Calculations on F replacing O (F_O) (1-fold site) in CaSrS₂O₈ in No. 164 (1 in 24) with PBE0 (remark: doubtful) yield a calculated widest gap near the Fermi level of 3.644 eV. Calculations on Ni replacing W (Ni_W) in 2H-tungsten(IV) selenide (1 in 18) with HSE06+D3(BJ) yield a calculated widest gap near the Fermi level of 0.276 eV, a calculated gap between filled and empty levels of 0.000 eV, a net spin moment of the cell of 4 μB and a largest spin moment on one atom of 1.328 μB. When undoped WSe2 (2H, P63/mmc) is measured, the band gap is 1.2 eV. With B3PW91, we obtain for tetragonal scheelite bismuth orthovanadate a calculated widest gap near the Fermi level of 3.755 eV and a calculated gap between filled and empty levels of 3.755 eV. With LDA, we obtain for Zn replacing In (Zn_In) (next to 4 P) in AlIn₄P₄As in No. 119 (25% Zn) a calculated widest gap near the Fermi level of 0.644 eV and a calculated gap between filled and empty levels of 0.000 eV. Calculations on a neutral Ba antisite on the Sr site (Ba_Sr) (12-fold site) in Sr₈BaAs₆ in No. 148 (30-atom cell) with HSE06 yield a calculated widest gap near the Fermi level of 1.064 eV and a calculated gap between filled and empty levels of 1.064 eV. Calculations on the neutral O self-interstitial (Oᵢ) in SnHfZn₄O₈ in No. 10 (28-atom cell) with sX-LDA yield a calculated widest gap near the Fermi level of 3.309 eV and a calculated gap between filled and empty levels of 3.309 eV. Calculations on Sc replacing La (Sc_La) in monoclinic lanthanum orthoniobate (12.5% Sc) with HISS+SOC yield a calculated widest gap near the Fermi level of 6.013 eV and a calculated gap between filled and empty levels of 6.013 eV. Experimentally, undoped LaNbO4 (monoclinic fergusonite, C2/c) has a band gap of 4.35 eV (powder, UV-vis diffuse reflectance). With LDA, we obtain for Ga replacing Si (Ga_Si) in SiSSe in No. 12 (1 in 12) (remark: doubtful: the moment doesn't fit the electron count, so bands are partly filled on this k-mesh) a calculated widest gap near the Fermi level of 1.848 eV and a calculated gap between filled and empty levels of 0.000 eV. With HSE06, we obtain for a neutral H-site vacancy (V_H) (site 4 of 4) in ZnN₂H₄Te in No. 4 (32-atom cell) a calculated widest gap near the Fermi level of 1.854 eV, a calculated gap between filled and empty levels of 1.854 eV and a net spin moment of the cell of 1 μB. Calculations on Zn₃Sr₄F₁₄ in No. 189 with GW (G0W0 from r2SCAN) yield a calculated widest gap near the Fermi level of 9.240 eV and a calculated gap between filled and empty levels of 9.240 eV. Calculations on Pd replacing Al (Pd_Al) in beta-aluminium titanate in No. 63 (12.5% Pd) with RS-DDH yield a calculated widest gap near the Fermi level of 3.624 eV, a calculated gap between filled and empty levels of 3.624 eV, a net spin moment of the cell of 1 μB and a largest spin moment on one atom of 0.637 μB. With BEEF-vdW, we obtain for a substitutional zinc impurity at the boron site in AgBO₂ (silver metaborate) in C2/m (1 in every 8 substituted) a calculated widest gap near the Fermi level of 1.609 eV and a calculated gap between filled and empty levels of 0.000 eV. Calculations on Bi replacing Se (Bi_Se) (site 1 of 3) in Mo₃WSe₆Te₂ in No. 8 (1 in 12) with r2SCAN+rVV10 (remark: doubtful: the moment doesn't fit the electron count, so bands are partly filled on this k-mesh) yield a calculated widest gap near the Fermi level of 0.801 eV and a calculated gap between filled and empty levels of 0.000 eV. Calculations on P replacing O (P_O) in K₂H₂MnOF₅ in No. 11 (1 in 4) with HSEsol (remark: not the ground state) yield a calculated widest gap near the Fermi level of 2.779 eV, a calculated gap between filled and empty levels of 2.779 eV, a net spin moment of the cell of 17 μB and a largest spin moment on one atom of 3.434 μB. With rSCAN, we obtain for a neutral S vacancy (next to 4 Cd) in MgCd4S2Se3 in Cm (30-atom cell) a calculated widest gap near the Fermi level of 1.539 eV and a calculated gap between filled and empty levels of 1.539 eV. With GW (G0W0 from r2SCAN), we obtain for AgBiW2O8 in I-4 a calculated widest gap near the Fermi level of 4.223 eV and a calculated gap between filled and empty levels of 4.223 eV. Calculations on yttrium selenide fluoride in No. 194 with WC yield a calculated widest gap near the Fermi level of 1.708 eV and a calculated gap between filled and empty levels of 1.708 eV. Calculations on ordered Zn₀.₂₅Cd₀.₇₅Se in No. 215 with HSE06@PBE yield a calculated widest gap near the Fermi level of 1.488 eV and a calculated gap between filled and empty levels of 1.488 eV. Calculations on a neutral Cs-site vacancy (V_Cs) (10-fold site) in PdCs₃H₅ in No. 127 (36-atom cell) with HSE06 yield a calculated widest gap near the Fermi level of 3.209 eV, a calculated gap between filled and empty levels of 0.000 eV and a largest spin moment on one atom of 0.329 μB. Calculations on In replacing Pb (In_Pb) in calcium hexafluoroplumbate(IV) in No. 225 (1 in 4) with LC-ωPBE yield a calculated widest gap near the Fermi level of 6.516 eV, a calculated gap between filled and empty levels of 4.672 eV, a net spin moment of the cell of 1 μB and a largest spin moment on one atom of 0.154 μB. Calculations on a neutral N-site vacancy (V_N) (site 5 of 8) in Al₄GaB₃N₈ in No. 8 (48-atom cell) with GW (G0W0 from r2SCAN) yield a calculated widest gap near the Fermi level of 1.811 eV and a calculated gap between filled and empty levels of 1.726 eV. With PBEsol, we obtain for Nb replacing Si (Nb_Si) (6-fold site) in gamma-trisilicon tetranitride (4.17% Nb) a calculated widest gap near the Fermi level of 1.793 eV and a calculated gap between filled and empty levels of 0.563 eV. Experiment gives undoped Si3N4 (c (cubic), Fd-3m) a band gap of 4.8 eV. With M08-SO, we obtain for Al₃InPAs₃ in No. 156 a calculated widest gap near the Fermi level of 3.628 eV and a calculated gap between filled and empty levels of 3.628 eV. Calculations on Cs2KRhCl6 in Fm-3m with r2SCAN+D3(BJ) yield a calculated widest gap near the Fermi level of 2.077 eV and a calculated gap between filled and empty levels of 2.077 eV.